DFT results

Calculations on ZrSnS4 (zirconium tin sulfide) [Pmn21] with LDA (remark: doubtful: it includes the strain energy of another functional's geometry) yield a formation energy per atom of -1.03 eV/atom.
Calculations on a (001) slab of gadolinium sesquisulfide (Gd2S3) [Pnma] (22.6 Å thick film) with HSE06 yield a maximum atom-resolved spin moment of 7.020 μB.
Calculations on a neutral Ag-on-Si antisite in La2Ag2SiSn [P3m1] (24-atom cell, from the pure elements) with r2SCAN (remark: doubtful: it includes the strain energy of another functional's geometry) yield a defect formation energy of 1.20 eV.
Calculations on a (100) slab of LuFe2Si2 (lutetium iron silicide) [I4/mmm] (5.8 Å thick film) with PET-OMat-S (machine-learned potential) yield a surface energy of 2.21 J m-2.
With vdW-DF-C09, we obtain for Sr2CuS2O [Immm] a V/N of 19.9 Å3/atom.
Calculations on the (0001) surface of YBiO3 [R-3] (9.8 Å film) with r2SCAN yield a computed band-gap energy of 3.10 eV. Measurements on YBiO3 (defective fluorite-type cubic, Fm-3m) find a smallest direct gap of 3.6 eV (film, spectroscopic ellipsometry and optical transmission).
With HSEsol, we obtain for a (001) slab of intermetallic Cr3Mn4 [I4/mmm] (9.7 Å thick film) (remark: doubtful: it includes the strain energy of another functional's geometry) a surface energy of 3.86 J m-2.
With PBEsol, we obtain for YScInAl [F-43m] (remark: doubtful) a mean Fermi velocity ⟨vF⟩ of 3.144 10⁵ m/s.
With PET-OMAD-S (machine-learned potential), we obtain for YPd2Au8 [C2/m] (remark: without LO-TO splitting) a top zone-centre optical mode of 194 cm^-1.
Calculations on Sc_Zr (next to 6 S) in Hf3Zr2S6Se4 [P3m1] (substitution level 1/6) with SCAN+rVV10 (remark: doubtful) yield a net spin magnetic moment per cell of 0.172 μB and a maximum atom-resolved spin moment of 0.015 μB.
Calculations on the (100) surface of Rb2NiAs2 [Cmcm] (13.5 Å film) with BEEF-vdW (remark: doubtful: it includes the strain energy of another functional's geometry) yield a surface energy of 0.32 J m-2.
Calculations on Ca_Sn in pyrite-type tin dioxide (substitution level 1/16) with DD-RSH-CAM yield a net spin magnetic moment per cell of 2 μB.
With r2SCAN+SOC, we obtain for a (110) slab of intermetallic TaNb3Ru4 [P4/mmm] (10.7 Å thick film) an E_vac − EF of 4.53 eV.
With HSE06, we obtain for La5Ru2Au [Fmmm] a density of electronic states g(E) within roughly 0.4 eV on either side of the Fermi level of 0.739 states/eV per atom.
With PBEsol, we obtain for NaCl-type erbium monosulfide (remark: not the ground state; doubtful: the cells may be in different spin or electronic states, so their differences needn't come from the stated change) a density of electronic states g(E) within roughly 0.2 eV on either side of the Fermi level of 3.705 states/eV per atom.
Calculations on P_S in 2H-niobium disulfide (dopant: P, 6.25%) with r2SCAN+D3(BJ) yield a unit-cell parameter a of 3.379 Å, a c of 11.76 Å, a doped-site bond distance d_avg, averaged over the 3 nearest neighbours of 2.407 Å and a relative change in mean atomic volume of 1.144 %.